| Compound | Space group | Case | Theory | Remark | Result | experiment |
|---|---|---|---|---|---|---|
| ordered Hf₀.₅Zr₀.₅N | P4/mmm | - | vdW-DF | without LO-TO splitting | highest-frequency Γ mode without LO–TO splitting 479 cm^-1 | - |
| Cd₃F₂Br₂Cl₂ | Fmmm | - | optB86b-vdW | - | calculated bandgap 2.21 eV | - |
| Sr₂HfGeO₆ | Fm3̄m | at p = 5 GPa | HSE06@PBE | - | calculated bandgap 6.81 eV | - |
| WMoS₃Te | P3m1 | +1.6% equibiaxial strain in (0001) | PBE+D3(BJ) | - | E(ε) − E(0) 7.214 meV per atom; average in-plane normal stress (+ tensile, − compressive) 3.854 GPa | - |
| Al₂S₃ | R3̄ | same cell size and shape as Cr₂S₃ | CHGNet 0.3.0 (machine-learned potential) | - | lowest ω_opt(Γ) (< 0 if imaginary) 29.36 cm^-1 | - |
| ordered Ge₀.₇₅Si₀.₂₅ | P4̄m2 | - | Tersoff (force field) | - | average volume per atom 21.9 Å^3/atom | - |
| SnGe7S2Se6 | Pm | -1.6% biaxial strain in the (001) plane | rev-vdW-DF2 | - | electron band mass 0.24 m_0 | - |
| GaSe | - | sheet, +1% uniaxial strain along a shortest lattice vector | GLLB-SC | - | calculated Eg^dir 3.178 eV | - |
| Ti₃CN₂ | P3̄m1 | +1.5% equibiaxial strain in (112̄0) | GFN1-xTB (tight binding) | - | average volume per atom 9.6 Å^3/atom | - |
| Sn₃SSe₂ | P3̄m1 | - | DFT (PBEsol) | - | enthalpy of formation -0.45 eV atom⁻¹ | - |
| galena (PbS) | Fm-3m | - | DFT (PBEsol) | - | average volume per atom 26.1 Å^3/atom | volume = 26.15 Å³/atom (diffraction) |
| Zn2SeS | P3m1 | +1% uniaxial strain along [11-20] | Stillinger-Weber (force field) | - | E(ε) − E(0) 0.562 meV per atom; σ (uniaxial, tension positive) 0.850 GPa | - |